Q: What does r2SCAN meta-GGA give for Mn3Ba2As2O2 [I4/mmm] (remark: not the ground state)?
A: The spin polarisation near the Fermi level is 24.00 % and the largest spin moment on one atom is 3.149 μB.

Task: estimate the DFT (PBE) result for Co2Ir [C2/c].
Answer: spin polarisation near the Fermi level -1.33 % and largest spin moment on one atom 1.555 μB

Task: estimate the DFT (PBE) result for SrCaMn2Bi4 [P4mm] (+1.2% uniaxial strain along [100]) (remark: not the ground state).
Answer: spin polarisation near the Fermi level -25.04 %, largest spin moment on one atom 3.780 μB, energy relative to the unstrained cell 0.643 meV/atom and uniaxial stress, positive in tension 0.634 GPa

Task: estimate the DFT (PBEsol) result for CrTe2 [Pa-3] (remark: doubtful: differences from other cells or methods may come from unequal k-meshes, smearings or other settings).
Answer: spin polarisation near the Fermi level 2.60 %

Task: estimate the DFT (PBEsol) result for Mn2CoPd [P4/mmm] (remark: doubtful).
Answer: spin polarisation near the Fermi level 53.36 %

Task: estimate the DFT (PBE) result for NiFe7 [Im-3m] (+3% [110] uniaxial strain).
Answer: spin polarisation near the Fermi level -28.36 %, largest spin moment on one atom 2.592 μB, energy relative to the unstrained cell 6.148 meV/atom and uniaxial stress, positive in tension 5.994 GPa

Task: estimate the DFT (PBE) result for FeLi2Te2 [P-4m2] (+1% biaxial strain parallel to (001), zero out-of-plane strain) (remark: not the ground state).
Answer: spin polarisation near the Fermi level -98.65 %, largest spin moment on one atom 3.341 μB, energy relative to the unstrained cell 1.126 meV/atom and mean in-plane stress, positive in tension 0.589 GPa

Task: estimate the DFT (PBE) result for NiFe5O8 [R-3m] (ε_biax = +1% in the (0001) plane) (remark: not the ground state).
Answer: spin polarisation near the Fermi level -20.66 %, largest spin moment on one atom 3.838 μB, energy relative to the unstrained cell 1.109 meV/atom and mean in-plane stress, positive in tension 2.123 GPa

Experimentally, Sr2NiWO6 (I4/m) has an ordered moment of 1.9 μB (for Ni, give or take 0.2, at 1.5 K, by neutron diffraction, on a powder).
Task: estimate the DFT-LDA result for Sr2NiWO6 [P4/mbm].
Answer: spin polarisation near the Fermi level -30.56 % and largest spin moment on one atom 0.456 μB

Q: What does DFT (PBEsol) give for CoTi [Pm-3m] (-4.5% biaxial strain parallel to (001), zero out-of-plane strain) (remark: not the ground state; doubtful)?
A: The spin polarisation near the Fermi level is 5.12 % and the largest spin moment on one atom is 0.280 μB.

Task: estimate the DFT (PBEsol) result for CoMnHf2 [I4/mmm].
Answer: spin polarisation near the Fermi level 7.02 %, largest spin moment on one atom 0.218 μB and energy relative to the P4/mmm order with 33% unlike pairs 18.85 meV/atom

Task: estimate the PBE+D3(BJ) result for VGaO2Se2 [P-6m2] (in the unit cell of InVO2Se2).
Answer: spin polarisation near the Fermi level -32.74 % and largest spin moment on one atom 0.438 μB

Task: estimate the r2SCAN meta-GGA result for Sn2Cr [P6422] (remark: not the ground state; doubtful).
Answer: spin polarisation near the Fermi level -5.79 %

Q: What does WC give for TiVO4 [Pc]?
A: The spin polarisation near the Fermi level is 89.37 % and the largest spin moment on one atom is 0.899 μB.

Task: estimate the DFT (PBEsol) result for Ni2CoTeO6 [R3].
Answer: spin polarisation near the Fermi level -98.59 % and largest spin moment on one atom 2.487 μB

Task: estimate the DFT (PBE) result for Fe2IrNi5 [I4/mmm] (at 8 GPa).
Answer: spin polarisation near the Fermi level -35.51 % and largest spin moment on one atom 2.886 μB